Simulation summary

* W: r2SCAN volume 16 Å³/atom; vs experimental value: volume = 15.85 Å³/atom (298 K, diffraction)
* Au2 La1 P2 Sr1 [P-3m1, trigonal]: WC volume 22 Å³/atom
* Ir1 Li1 S2 [R-3m, rhombohedral]: BEEF-vdW volume 16 Å³/atom
* AuBe5-type ZrCu5: MACE-MPA-0 (machine-learned potential) formation energy -0.1 eV/atom